Computed values

## trigonal GaYP2 (P3m1, No. 156)
LDA results
formation energy: -0.6 eV per atom

## AgInAsI (R3m)
rev-vdW-DF2 results
remark: doubtful: it includes the strain energy of another functional's geometry
formation energy: -0.2 eV per atom

## monoclinic Sn2HfGeN4 (Cm, No. 8), applied [100]–[010] shear of +1.2%
PBE results
mean distance to the nearest neighbour: 1.998 Å
shortest distance from Sn to its first shell of neighbours: 2.233 Å
longest distance from Sn to its first shell of neighbours: 2.303 Å

## trigonal ordered W0.5Mo0.5S0.75Se1.25 (P3m1, No. 156), at 2 GPa
LDA results
theoretical smallest direct gap: 1.376 eV

## rhombohedral PbSnCTe (R3m, No. 160)
LDA results
remark: doubtful
density of states within about 0.2 eV of the Fermi level: 0.281 states/eV per atom

## TiTaHfAl9 (Fmm2)
PBE results
volume: 16 Å³ per atom

## tetragonal ordered Mg0.5Hg0.25Zn0.25O (P4/mmm, No. 123)
revTPSS results
density of states within about 0.2 eV of the Fermi level: 0.099 states/eV per atom

## Heusler MnNi2Sn (Fm-3m, No. 225)
PBE results
magnetic moment: 1.0 μB per atom
experiment: saturation moment per atom 1.01 μB (L21)

## orthorhombic GeSi2 (Imm2, No. 44)
PW91 results
volume: 21 Å³ per atom

## orthorhombic NbW3Te8 (Pmm2, No. 25)
rev-vdW-DF2 results
volume: 26 Å³ per atom

## orthorhombic MgHgZnTe3 (Imm2, No. 44)
LDA results
hole mass (harmonic mean over directions): 0.152 m_e

## cubic perovskite BaTiO3
GW (G0W0 from PBE) results
theoretical band gap: 3.1 eV
experiment: band gap 3.41 eV (thermal gap from high-temperature equilibrium conductivity (above 600 C), conductivity minimum vs PO2)

## Pb6SnSe7 (I4/mmm)
PBE results
formation energy: -0.5 eV per atom

## InGaS2 (R3m)
PET-OMat-S+D3(BJ) (machine-learned potential) results
volume: 24 Å³ per atom

## monoclinic ordered GeS0.5Te0.5 (Cm, No. 8), uniaxial [100] strain of +2.4%
PBE results
lattice constant b: 4.023 Å
lattice constant c: 6.857 Å
density: 5.021 g/cm³
mean distance to the nearest neighbour: 2.590 Å
shortest distance from Ge to its first shell of neighbours: 2.485 Å
mean transverse strain: -0.361 %

## tetragonal Ce2BiO2 (I4/mmm, No. 139), +3% (100) biaxial strain
PBEsol results
theoretical band gap: 0.0 eV

## M'-type LuTaO4
PBE results
volume: 13 Å³ per atom
experiment: volume 11.92 Å³/atom (diffraction)

## cubic Fe13Sn3 (Pm-3m, No. 221)
SevenNet-0 (machine-learned potential) results
volume: 13 Å³ per atom

## cubic Laves phase LaAl2 (Fd-3m)
r2SCAN results
density of states within about 0.2 eV of the Fermi level: 0.582 states/eV per atom
shear modulus (Hill average): 49.41 GPa
Young's modulus (Hill average): 120.1 GPa
elastic constant C11: 147.5 GPa
elastic constant C12: 31.89 GPa
elastic constant C44: 44.49 GPa
experiment: C11 144 GPa

## InGa4P2Sb3 (R3m), +1.5% biaxial strain in the (0001) plane, other dimensions held
PBE+D3(BJ) results
density of states within about 0.2 eV of the Fermi level: 0.034 states/eV per atom

## tetragonal Ag3Al5 (P4/mmm, No. 123), +3% (001) biaxial strain
PBEsol results
volume: 17 Å³ per atom

## trigonal LiBaGaF6 (P-31m, No. 162)
LAK results
theoretical band gap: 0.0 eV

## NbSi4C5 (P3m1)
r2SCAN results
density of states within about 0.2 eV of the Fermi level: 0.309 states/eV per atom

## hexagonal V2InC (P63/mmc, No. 194), [1-100] axis strained by +3%, remaining dimensions unchanged
PBE results
density of states within about 0.2 eV of the Fermi level: 0.787 states/eV per atom
energy relative to the unstrained cell: 10.85 meV/atom
uniaxial stress, positive in tension: 7.417 GPa